Simulation summary

We ran HSE on Hf8O15 [Imm2] and found that its calculated energy gap is 2.3 eV.
We ran r²SCAN on Zn$_5$HgSe$_3$S$_3$ [Pmm2] and found that its calculated energy gap is 1.2 eV.
When HgO [P41] is calculated with HSE, the calculated energy gap is 2.7 eV. As measured, HgO (Pnma) has a band gap of 2.15 eV (300 K).
When Nb$_3$Al$_5$Ga$_6$MgO$_{24}$ [Cm] is calculated with HSE, the calculated energy gap is 2.0 eV.
When In2Si2O7 [P41212] is calculated with DD-RSH-CAM with spin-orbit coupling, the calculated energy gap is 6.4 eV.
When Pb$_2$Ba [P6$_3$/mmc] is calculated with r²SCAN, the calculated energy gap is 0.0 eV.
We ran HSE on ordered Mg$_{0.5}$Hg$_{0.5}$As$_2$ [F222] and found that its calculated energy gap is 0.9 eV.
We ran HSE on CoBiSe [P2$_1$3] and found that its calculated energy gap is 0.8 eV.
When Na8(NO3)6(O2) [R-3] is calculated with HSE, the calculated energy gap is 3.3 eV.
When NdAsSe [Amm2] is calculated with HSE (remark: 4f levels left out), the calculated energy gap is 0.5 eV.
We ran r²SCAN on WBiO$_2$ [P2/c] and found that its calculated energy gap is 0.0 eV.
When MgAs$_2$O$_6$ [P$\bar{3}$1m] is calculated with HSE, the calculated energy gap is 5.3 eV.
We ran r2SCAN+U on LiAlTi2V2O8 [C2221] and found that its calculated energy gap is 1.2 eV.
We ran HSE on InYSe$_2$ [R$\bar{3}$m] and found that its calculated energy gap is 1.2 eV.
When YCaTe$_2$ [P4/mmm] is calculated with r²SCAN, the calculated energy gap is 0.0 eV.
When SbICl$_2$ [Pnma] is calculated with HSE06+D3, the calculated energy gap is 3.6 eV.
We ran HSE on Ga$_3$PTe$_3$ [Pc] and found that its calculated energy gap is 0.6 eV.
We ran HSE on Cs2Rb3SnP3 [P21/c] and found that its calculated energy gap is 1.5 eV.
When Cu$_2$Pb$_4$Se$_3$S$_2$ [P$\bar{3}$m1] is calculated with r²SCAN (remark: without spin-orbit coupling), the calculated energy gap is 0.1 eV.
We ran HSE on Ta$_2$Sn$_2$O$_9$ [C2/c] and found that its calculated energy gap is 4.3 eV.
We ran HSE on orthorhombic GeSe and found that its calculated energy gap is 0.3 eV. Experimentally, it has a band gap of 1.2 eV (optical).
We ran r²SCAN on YNbB4 [P6/mmm] and found that its calculated energy gap is 0.0 eV.
When Ga$_2$Pt$_2$O$_7$ [P2/m] is calculated with HSE, the calculated energy gap is 2.4 eV.
We ran r²SCAN on SnTi$_2$CaO$_6$ [Pmc2$_1$] and found that its calculated energy gap is 1.7 eV.
When gamma-SeO$_2$ [Pmc2$_1$] is calculated with DD-RSH-CAM with spin-orbit coupling, the calculated energy gap is 6.5 eV.
We ran HSE on MnSiN$_2$ [Pna2$_1$] and found that its calculated energy gap is 3.9 eV. In experiments on it, the band gap is 3.5 eV (powder, diffuse reflectance).
When Sn$_4$Bi$_4$BaO$_{15}$ [Cmc2$_1$] is calculated with r²SCAN, the calculated energy gap is 1.6 eV.
We ran r²SCAN on GaNb$_2$N [P6$_3$/mmc] and found that its calculated energy gap is 0.0 eV.
We ran HSE on Ti$_4$Sc$_2$O$_{11}$ [Cc] and found that its calculated energy gap is 4.4 eV.
We ran r2SCAN+U on V$_3$NbO$_{10}$ [P4] and found that its calculated energy gap is 1.9 eV.
We ran r2SCANh on β-SiC and found that its calculated energy gap is 2.3 eV. When it is measured, the band gap is 2.2 eV (3C, 298 K).
We ran DD-r2SCANH with spin-orbit coupling on Ge4Si5O18 [C2] and found that its calculated energy gap is 8.4 eV.